crystal  symmetry  system  theory  remark  result  measured
B₂Ru  Pmmn, no. 59  substitutional Si impurity at the Ru site (SiRu), 6.25% Si  DFT (r2SCAN)  -  N(E) within ~0.4 eV of E_F 0.242 states/eV per atom  -
hcp Hf  P6₃/mmc, no. 194  (0001)-oriented surface, 7.5 Å film  rSCAN  -  calculated bandgap energy 0.00 eV  bulk Hf (hcp, P63/mmc): band gap 0 eV (a metal, no gap)
monoclinic LaTaO4  P21/c  Hf substituting for La, 1 in 4  hybrid DFT (HSE06)  doubtful: it includes the strain energy of another functional's geometry  substitutional energy 2.36 eV  -
ilmenite-type O₃SnZn  R3̄, no. 148  substitutional Sc impurity at the Sn site (ScSn), 25% Sc  DFT-LDA  -  calculated widest gap in the density of states around E_F 1.781 eV; calculated energy gap between occupied and unoccupied states 0.000 eV  undoped O3SnZn (R-3): optical gap 3.7 eV (at an unstated temperature, by optical absorption)
KLiMnCl6  P312  (11-20) surface, 12.5 Å film  DFT (r2SCAN)  doubtful: the cell's symmetry or starting geometry may have kept it from a lower structure  CBM depth below vacuum 7.06 eV  -
NbS  P3̄m1, no. 164  substitutional Ag impurity at the Nb site (AgNb), 1 in 18  r2SCAN+SOC  doubtful: it includes the strain energy of another functional's geometry  substitutional energy 1.64 eV  -
Hf4ZrSe8Te2  -  neutral Zr-on-Hf antisite (site 2 of 4) in a sheet, 30-atom cell  DFT (PBEsol)  doubtful: the cell may not be fully relaxed  ionization potential (IP) 5.10 eV  -
CaGa₂Pt₂Sc  P3̄m1, no. 164  neutral Pt on the Ga site (PtGa), 36-atom cell  DFT (r2SCAN)  -  N(E) within ~0.4 eV of E_F 0.537 states/eV per atom  -
Ag₂BaGe₂  -  (100)-cut slab, about 9 Å thick, with Au for the outermost Ag  hybrid DFT (HSE06)  -  calculated bandgap energy 0.00 eV  -
MgNiSc  Cmcm, no. 63  (001)-oriented surface, 5.7 Å film  hybrid DFT (HSE06)  -  N(E) within ~0.2 eV of E_F 0.608 states/eV per atom  -
Ge₂NiYZn  I4̄m2, no. 119  -  HISS  -  calculated bandgap energy 0.00 eV  -
As₂Ga₆PSb₃  C2, no. 5  -  r2SCAN+D4  doubtful: it includes the strain energy of another functional's geometry  mixing enthalpy with respect to C2 Ga₆PAs₅ and C2 Ga₆PSb₅ 33.77 meV atom⁻¹  -
ordered In₀.₅Al₀.₅N  Cm, no. 8  substitutional Zn impurity at the Al site (ZnAl) (site 2 of 3), 1 in 8  PET-OMat-S (machine-learned potential)  -  substitutional energy 3.42 eV  -
SrGa2S4  I422  -  DFT-LDA  -  electron effective mass 0.39 m0  -
RhPtPd4  -  (001) film, about 13 Å thick (on the ordered crystal's own axes), with Ni for the outermost Pd  hybrid DFT (HSE06)  -  N(E) within ~0.2 eV of E_F 0.489 states/eV per atom; spin polarization near the Fermi level -58.93 %; largest local magnetic moment (spin contribution) 1.698 Bohr magnetons  -
CoGeY  P4/nmm, no. 129  substitutional Ce impurity at the Y site (CeY), 1 in 8  DFT (PBEsol)  -  lattice parameter a 4.035 Å; length of lattice vector c 6.513 Å; average bond length at the dopant site (10 nearest neighbors) 2.974 Å; relative change in mean atomic volume 1.126 %  -
O₅Sr₂Ti₂  P4/mmm, no. 123  neutral Sr self-interstitial (Srᵢ), 36-atom cell  r2SCAN+SOC  -  N(E) within ~0.4 eV of E_F 0.349 states/eV per atom  -
CdLi₃Rb₃S₆Zn₂  F222, no. 22  -  hybrid DFT (HSE06)  -  average distance from Zn to its 4 nearest neighbors 2.391 Å  -
trigonal BaSi2  P-3m1  -  DFT-LDA  -  N(E) within ~0.2 eV of E_F 0.327 states/eV per atom; mean Fermi speed 5.547 10⁵ m/s  -
IrCo4Ni3  P3m1  (11-20) surface, 6.3 Å film  BLYP  -  total magnetic moment per atom 1.12 μB/atom  -
GdKO₃Pd  C2/m, no. 12  -  hybrid DFT (HSE06)  -  calculated bandgap energy 2.48 eV  -
P₂Ru₃Ti  Pmc2₁, no. 26  -  r2SCAN+D3(BJ)-ATM  -  N(E) within ~0.4 eV of E_F 0.388 states/eV per atom  -
AlGaSSe  P3m1, no. 156  atomically thin sheet, 1 layer  r2SCAN+D3(BJ)  doubtful  ionization potential (IP) 5.73 eV  -
Se₄SnTi  P2/c, no. 13  atomically thin sheet, 1 layer  PBEsol+DMFT  -  largest persistent d-electron local moment in the paramagnet 0.000 Bohr magnetons; maximum instantaneous local moment of a d shell 1.443 Bohr magnetons  -